DFT results

HSE06 predicts that mercury chromite (#141) has a theoretical widest gap near the Fermi level of 2.871 eV, a theoretical gap between filled and empty levels of 2.871 eV and a largest spin moment on one atom of 2.877 μB. In the lab, HgCr2O4 (Fd-3m) shows an ordered moment of 1.74 μB (for Cr, assuming a single magnetic phase, at a low temperature, by neutron diffraction, on a polycrystal). r2SCAN gives the (100) surface of Ge4Si (C2/m) (5.7 Å film, hydrogen-capped) an ionization potential of 5.12 eV. PBEsol predicts that the (100) surface plane of Cs2AgAuCl2Br4 (#139) (film thickness 15.1 Å) has a surface energy of 0.14 J/m². PET-OMAD-S (machine-learned potential) gives ordered BeHg4Se3Te1.5S0.5 (#5) a formation energy of -0.22 eV per atom. PBEsol predicts that a film, in (101) orientation, of Rh5Al (~11 Å slab cut parallel to the {331} planes of the cubic parent structure) has a density of states within about 0.2 eV of the Fermi level of 1.244 states/eV per atom. N12 predicts that the (010) surface plane of Bi3SbSe6 (#11) (film thickness 8.2 Å) has an electron affinity of 3.62 eV. WC gives the (101) surface plane of L10 VRh (film thickness 8.7 Å) a theoretical band gap of 0.00 eV. LDA predicts that the (100) surface plane of Mn2ZrGe2 (#139) (film thickness 3.8 Å) has a work function of 4.38 eV. HLE17 predicts that v(Mo)^× in RbLaMo2O8 (#126) (24-atom simulation cell) has a net spin moment of the cell of 2 μB and a largest spin moment on one atom of 0.457 μB. AM05 predicts that In substituting for Ti in AgMnTiS4 (Imma) (1 in 4) has a density of states within about 0.4 eV of the Fermi level of 0.492 states/eV per atom, a net spin moment of the cell of 0.051 μB and a largest spin moment on one atom of 2.867 μB. MACE-MPA-0 (machine-learned potential) gives a neutral Ir-on-Rh antisite in Y2IrRh (P4/mmm) (32-atom cell, from the pure elements) a formation energy of 0.15 eV. r²SCAN+rVV10 predicts that a two-dimensional crystal of CrAlSe3 (#36) (layer number N = 1) has an ionization potential of 6.08 eV. HSE06 predicts that the (001) surface of CaIrGaAl (C2/m) (21.3 Å film) has a density of states within about 0.2 eV of the Fermi level of 0.427 states/eV per atom. HSE06 gives v(N)^× (site 6 of 8) in YSc3Al4N8 (#8) (48-atom simulation cell) a theoretical widest gap near the Fermi level of 1.232 eV and a theoretical gap between filled and empty levels of 0.000 eV. r2SCAN predicts that the (10-11) surface of ZrMn6Ge6 (P6/mmm) (3.8 Å film) has a net magnetic moment of 1.71 μB per atom. PBEsol predicts that SrCu2Al3 (#63) has a density of states within about 0.4 eV of the Fermi level of 0.244 states/eV per atom.